DFT results

1. A15 Mo3Ge: r²SCAN shear elastic modulus 127 GPa, Young's modulus E 327 GPa
2. Hg2Au4S3 (Ibam): HSE06 calculated E_gap 0.99 eV
3. orthorhombic LaSCl (Pnma): PBE volume per atom 25.3 A^3/atom [measured: LaSCl (Pbcm): volume = 28.01 Å³/atom (diffraction)]
4. orthorhombic MnPd2F6 (Pnnm): r2SCAN+U calculated minimum direct band gap 1.36 eV
5. monoclinic Mg2Ru5Sn2Sb (Cm): r²SCAN volume per atom 15.7 A^3/atom
6. monoclinic ThAsSe (P21/c): r²SCAN calculated E_gap 0.00 eV [measured: ThAsSe (P4/nmm): band gap = 0 eV (metallic, no gap)]
7. monoclinic Na2GaAlS4 (Pc): PBE enthalpy of formation -1.09 eV atom⁻¹
8. monoclinic Th(SO4)(TeO3) (P21/c): r²SCAN enthalpy of formation -2.19 eV atom⁻¹